First-principles data

We ran DFT (PBE) on NbLiO3 (C2/m) ((001) plane strained biaxially by +1%) and found that its hole mass (harmonic mean over directions) is 1.579 m_e.
We ran DFT (PBE) on a 2D sheet of ScAsSe2Te and found that its mean in-plane Young's modulus of the sheet is 67.04 N/m.
We ran DFT (PBEsol) on TiTa2Co9 (P4/mmm) (at 10 GPa) and found that its density of states within about 0.4 eV of the Fermi level is 1.085 states/eV per atom.
We ran DFT (PBEsol) on a sheet of TlGaS2 (+1% biaxial strain in its plane) and found that its mean distance to the nearest neighbour is 2.473 Å, its height between the outermost atoms is 4.943 Å, its shortest distance from S to its first shell of neighbours is 2.393 Å and its longest distance from S to its first shell of neighbours is 2.554 Å.
We ran DFT (PBE) on ordered Zr0.5Ti0.5GeSi (F222) ((001) plane strained biaxially by +1.5%) and found that its lattice constant a is 5.146 Å, its lattice constant b is 8.816 Å, its lattice constant c is 8.899 Å, its density is 5.602 g/cm³, its mean distance to the nearest neighbour is 2.663 Å and its shortest distance from Si to its first shell of neighbours is 2.652 Å.
When ZrRb2Cl6 (Fm-3m) (cell parameters taken from Cs2ZrCl6) is calculated with DFT (PBE) (remark: without LO-TO splitting), the highest zone-center phonon is 307 cm-1.
We ran HSE06@PBE on cubic LaOF (F-43m) and found that its calculated smallest direct gap is 7.231 eV.
Experimentally, unstrained InAgCs2Cl6 (Fm-3m) has a volume of 28.68 Å³/atom (213 K, diffraction). When InAgCs2Cl6 double perovskite (Fm-3m) (uniaxially strained by +1% along [111]) is calculated with MACE-MPA-0+D3(BJ) (machine-learned potential), the volume is 29.4 Å³/atom.
We ran PET-OMat-S (machine-learned potential) on ZrSi5C6 (P3m1) and found that its formation energy is -0.12 eV/atom.
When ordered Na0.5Li0.5NbO3 (R3) (under 2 GPa pressure) is calculated with PET-MAD-S 1.6 (machine-learned potential), the volume is 11.2 Å³/atom.
Measurements on GaN (P63mc) find a volume of 11.52 Å³/atom (diffraction). We ran RPBE on hexagonal GaN and found that its volume is 12.4 Å³/atom.
In experiments on TiO2 (P42/mnm), the band gap is 3.0 eV (rutile, direct). When rutile (TiO2) is calculated with r2SCAN meta-GGA, the calculated band gap is 2.23 eV.